DFT results

According to r²SCAN, SrRhAl4Si2 (space group P4/mmm, tetragonal) has a V/N of 18.4 Å^3/atom.
According to r2SCAN+rVV10, Ta2CrTiMn2 (space group C2/m, monoclinic) (remark: doubtful) has a calculated band gap Eg of 0.00 eV.
According to PET-OMAD-S (machine-learned potential), Li3NbO4 (space group I4/mmm, tetragonal) (at 4.5 gigapascals) has a V/N of 8.5 Å^3/atom. In experiments on Li3NbO4 (C2/m) at ambient pressure, the volume is 9.39 Å³/atom (20 K, diffraction).
According to AM05+SOC, YPt2B2C (space group I4/mmm, tetragonal) has a near-Fermi-level density of states (DOS, window half-width ≈ 0.2 eV) of 0.359 states/eV per atom.
According to r²SCAN, Y2N (space group R-3m, rhombohedral) has a wavenumber of the lowest-lying optical phonon at the Brillouin zone centre (negative if imaginary) of 32.91 cm-1.
According to BEEF-vdW, Zr4AgSnC2 (space group P-6m2, hexagonal) has a formation energy of -0.65 eV atom⁻¹.
At the GGA-PBEsol level, Ti4IrRh3Sb4 (space group P-43m, cubic) shows a calculated band gap Eg of 0.77 eV.
According to GGA-PBEsol, K3Na6AsP2 (space group Immm) (remark: doubtful) has a static dielectric constant ε0 of 18.5.
According to AM05+U, Gd3ScO (space group Pm-3m, cubic) (remark: not the ground state) has a wavenumber of the lowest-lying optical phonon at the Brillouin zone centre (negative if imaginary) of 104.3 cm-1.
According to r²SCAN, MgHg2Zn2S5 (space group I-4m2) has a calculated band gap Eg of 1.10 eV.
At the SCAN+rVV10 level, HfSi2GeO8 (space group Cmmm, orthorhombic) shows an electron effective mass m* of 0.48 m0.
At the PET-MAD-S 1.6 (machine-learned potential) level, CsKLi2ZrSe4 (space group P2, monoclinic) (uniaxial strain ∥ [100]: -1%) shows a V/N of 30.8 Å^3/atom.
According to SOGGA, ZrTiCl5F (space group I4mm) (remark: not the ground state) has a magnetic moment of 0.25 μB/atom.
According to WC, ScRhGa5 (space group P4/mmm, tetragonal) has a formation energy of -0.59 eV atom⁻¹.
According to r²SCAN, TiTa2VC2 (space group Pm) has an intrinsic resistivity at 300 K of 20.7 micro-ohm cm.
At the r²SCAN level, BaSc2O2 (space group I4/mmm, tetragonal) shows a ρ0λ along c of 57.84 10⁻¹⁶ Ω m².
At the MACE-MPA-0+D3(BJ) (machine-learned potential) level, K2SiAs2 (space group Ibam, orthorhombic) shows a V/N of 28.6 Å^3/atom.
At the GW (G0W0 from HSE06) level, half-Heusler TiPtGe (space group F-43m, cubic) (at 12 gigapascals) shows a calculated smallest direct gap of 2.538 eV.
At the HSE level, RbK4AgO2Te (space group P4/mmm, tetragonal) shows a calculated band gap Eg of 2.66 eV.
At the HSEsol level, Rb3KSe2 (space group P-4m2, tetragonal) (lattice fixed to that of Rb3KS2) shows a calculated smallest direct gap of 2.859 eV.
At the r²SCAN level, Cd2Si2P3Sb (space group C2, monoclinic) shows a mean bond length between the Sb site and its 4 nearest neighbours of 2.656 angstrom.
According to r2SCAN+SOC, Nb2Ga3Pd3 (space group C222, orthorhombic) has a formation energy of -0.30 eV atom⁻¹.
At the GGA-PBEsol level, Fe3Pd2 (space group I4/mmm) shows a V/N of 12.8 Å^3/atom.
At the GGA-PBEsol level, Ti3Pt3Ge2Si (space group I-4m2, tetragonal) shows a bulk modulus B of 171 GPa.
At the vdW-DF-cx level, MgCd4Se5 (space group R3m, rhombohedral) ((0001) in-plane biaxial strain of -1.2%) shows a calculated smallest direct gap of 0.694 eV.
At the PET-MAD-S 1.6 (machine-learned potential) level, TiRh2Li (space group P4/mmm) shows a V/N of 13.4 Å^3/atom.
According to GGA-PBEsol, Ti2CN4 (space group P-3m1, trigonal) has a calculated band gap Eg of 0.91 eV.
According to HSE, GdTaO4 (space group P2/c, monoclinic) ((001) in-plane biaxial strain of +2%) has a V/N of 13.0 Å^3/atom. As measured, unstrained GdTaO4 (P2/c) has a volume of 12.61 Å³/atom (diffraction).
According to r²SCAN, ZrIrCoAl (space group F-43m, cubic) has a V/N of 15.1 Å^3/atom.
According to HSE, ScPdAuZn (space group F-43m, cubic) has a V/N of 16.8 Å^3/atom.
At the r2SCAN+SOC level, Cs2ZnF5 (space group P4/mmm, tetragonal) ((001) in-plane biaxial strain of +1%) shows an E_strain of 0.423 meV atom⁻¹ and an average in-plane normal stress (+ tensile, − compressive) of 0.299 GPa.
According to GGA-PBEsol, Zr2TiSn (space group P4/mmm, tetragonal) has a near-Fermi-level density of states (DOS, window half-width ≈ 0.2 eV) of 1.195 states/eV per atom, a mean carrier speed at the Fermi energy of 2.574 10⁵ m/s, a Voigt–Reuss–Hill shear modulus of 32.72 GPa, an isotropic Young's modulus in the Voigt–Reuss–Hill (VRH) scheme of 89.28 GPa, a c11 of 112.6 GPa and a c12 of 100.7 GPa.